Computed values

* ZnCl2 in P42/mnm: GGA-PBE ρ_calc 3.328 g/cm^3, mean nearest-neighbour distance 2.402 Å, a-axis lattice constant 6.195 Å, cell parameter along the c axis 3.543 Å, avg. NN distance at the Zn site (6 neighbors) 2.521 Å; vs expt.: ZnCl2 (tetragonal): density = 2.91 g/cm³ (298 K)
* NbTaLiNaO6 in R3, (11-20)-plane biaxial strain: +1.5%: HSE06@PBE calculated band gap 5.00 eV
* cubic LaOF in F-43m: HSE06@PBE calculated smallest valence-to-conduction band gap at the same k-point 7.131 eV
* Pb2TiSnO6 in P4/mmm: HSE calculated band gap 3.08 eV
* wurtzite InP in P63mc, -1% biaxial strain in the (0001) plane: GW (G0W0 from PBE) calculated smallest valence-to-conduction band gap at the same k-point 1.399 eV; vs expt.: InP (P63mc): band gap = 1.42 eV (nanostructure, 300 K, photoluminescence)
* ordered Sn0.5Ge0.5S in P4/mmm: MACE-MPA-0 (machine-learned potential) arithmetic mean of the Voigt and Reuss shear moduli 26.08 GPa, E_Hill 69.22 GPa, elastic stiffness constant C11 98.97 GPa, elastic stiffness constant C12 71.51 GPa, elastic stiffness constant C13 27.53 GPa, elastic stiffness constant C33 148.9 GPa
* GeBi4Te7 in P-3m1: HSE06@PBE calculated band gap 0.66 eV; vs expt.: band gap = 0.22 eV (0 K, intrinsic conductivity against temperature)
* PbAuYMg in F-43m: PET-OMat-S (machine-learned potential) arithmetic mean of the Voigt and Reuss shear moduli 16.80 GPa, E_Hill 46.48 GPa, elastic stiffness constant C11 90.08 GPa, elastic stiffness constant C12 54.60 GPa, elastic stiffness constant C44 16.20 GPa, Hill-averaged Poisson ratio 0.383
* ordered GaAs0.5Sb0.5 in P-4m2, at 1 GPa: PBE+D4 V/N 25.4 Å^3/atom
* ReZnSr2O6 in Fm-3m: r²SCAN magnetic moment per atom 0.10 μ_B/atom
* D022 Al3Ta in I4/mmm, -2% strain applied along the [001] axis: PET-OMat-S (machine-learned potential) strain energy per atom 4.707 meV atom⁻¹, σ (uniaxial, tension positive) -4.893 GPa
* CoSr3O4F in I4/mcm: PBE+U magnetic moment per atom 0.00 μ_B/atom